Computed values

Sr2OI2 (Cmmm); r2SCAN (remark: doubtful); directionally averaged hole effective mass (harmonic mean): 0.567 m_e
hexagonal GeSb2Te4 (R-3m); r2SCAN+rVV10; theoretical Eg (direct): 0.234 eV
hexagonal Mg3ZnSe4 (No. 187); PBEsol; V/N: 23.8 Å³/atom
monoclinic InGa2AlO6 (No. 8); PBE; V/N: 11.6 Å³/atom
Mn2PbP2 (P63/mmc); rev-vdW-DF2; volumetric mass density: 7.668 g/cm3; average nearest-neighbor distance: 2.387 Å; length of lattice vector a: 3.193 Å; unit-cell parameter c: 18.59 Å; ⟨dNN⟩ (Pb site, 6-fold coordination): 2.887 Å
orthorhombic EuZnSiSe4 (No. 40), +1% (010) biaxial strain, out-of-plane dimension fixed; LDA; theoretical bandgap: 0.00 eV
PtPd2 (P-3m1); EAM (force field); V/N: 14.7 Å³/atom
In4NPAs2 (Cm), Cm order with 46% unlike pairs; AM05; electronic density of states near the Fermi level (within about 0.4 eV): 0.095 states/eV per atom
hexagonal MoFeCo2P2 (No. 189); PBE; formation energy: -0.58 eV atom⁻¹
monoclinic PdSeS (No. 14), +1.5% shear deformation between [010] and [100]; PBEsol; average nearest-neighbor distance: 2.277 Å; distance from sulfur to the closest atom in its first coordination shell: 2.114 Å; longest S–X distance (X = first-shell neighbor): 2.340 Å
tetragonal Y2AsPSe8 (No. 119); SevenNet-l3i5 (machine-learned potential); V/N: 29.8 Å³/atom
tetragonal InGaN2 (No. 115); PBE0@PBE; theoretical bandgap: 1.97 eV [experimental value: In0.5Ga0.5N (alloy, wurtzite, P63mc): band gap 1.75 eV (film, 295 K, optical absorption)]
cubic PbTiO3 (No. 221); AM05; directionally averaged hole effective mass (harmonic mean): 0.424 m_e
rhombohedral Pb2HfZrO6 (No. 160), +2.4% (11-20) biaxial strain, out-of-plane dimension fixed; vdW-DF-cx (remark: doubtful); directionally averaged hole effective mass (harmonic mean): 1.832 m_e
YGa3O6 (R3); SevenNet-l3i5 (machine-learned potential); V/N: 11.1 Å³/atom
CoPtPd2Si4 (Pm), +3% uniaxial strain along [010], other dimensions held; PBEsol; electronic density of states near the Fermi level (within about 0.2 eV): 0.263 states/eV per atom; strain-induced change in total energy: 8.075 meV per atom; uniaxial tensile stress (negative in compression): 6.213 GPa
tetragonal Fe2Co3Ni3 (No. 115); r2SCAN; magnetic moment: 1.58 Bohr magnetons per atom
trigonal NbMoSSe3 (No. 156); LDA; electronic density of states near the Fermi level (within about 0.2 eV): 0.469 states/eV per atom
cubic In3GaSb4 (No. 215); LDA; V/N: 32.4 Å³/atom
trigonal MgCd5Se6 (No. 156); revPBE; theoretical Eg (direct): 0.849 eV
hexagonal WMoS4 (No. 187), (0001) plane strained biaxially by +1.5%; PBE0@PBE; theoretical Eg (direct): 2.732 eV [experimental value: unstrained WMoS4 (alloy, P63/mmc): smallest direct gap 1.85 eV (photoluminescence)]
trigonal Cd5ZnS3Se3 (No. 156), (0001) plane strained biaxially by +0.5%; LDA; strain-induced change in total energy: 0.286 meV per atom; ⟨σ∥⟩ (tension positive): 0.483 GPa
Rb2Fe3GeF12 (C2/m); PBE+U; formation energy: -2.79 eV atom⁻¹
tetragonal Mg2SnTiO6 (No. 123), at p = 3 GPa; rigid-ion Morse (force field); V/N: 11.7 Å³/atom
trigonal Hg2SSe (No. 156), (0001) plane strained biaxially by +1.2%; r2SCAN; strain-induced change in total energy: 1.993 meV per atom; ⟨σ∥⟩ (tension positive): 0.999 GPa
monoclinic ZrSnGe4Si2O16 (No. 8), uniaxial [001] strain of -0.8%; PBEsol; me*: 0.32 m_e
orthorhombic Cs2S (No. 62); mBJ; me*: 0.66 m_e
hexagonal Ca2AgAuP2 (No. 187); LDA; formation energy: -0.88 eV atom⁻¹
GaTaC2 (P63mc); SevenNet-l3i5 (machine-learned potential); wavenumber of the lowest-lying optical phonon at the Brillouin zone centre (negative if imaginary): 69.81 cm^-1
hexagonal Ge3Si (No. 187); PET-OMAD-S (machine-learned potential); wavenumber of the lowest-lying optical phonon at the Brillouin zone centre (negative if imaginary): 50.94 cm^-1
tetragonal MnPd2Sb (No. 123), AFM stacking of FM (100) layers; AM05; electronic density of states near the Fermi level (within about 0.4 eV): 0.609 states/eV per atom; maximum local spin moment: 3.906 Bohr magnetons [experimental value: MnPd2Sb (Fm-3m): ordered moment 4.4 μB (for Mn, magnetic and neutron diffraction study)]
2H-ZnS, wurtzite starting geometry; GW (G0W0@PBE); theoretical bandgap: 3.22 eV [experimental value: band gap 3.91 eV (2H, 2 K, gap at Gamma)]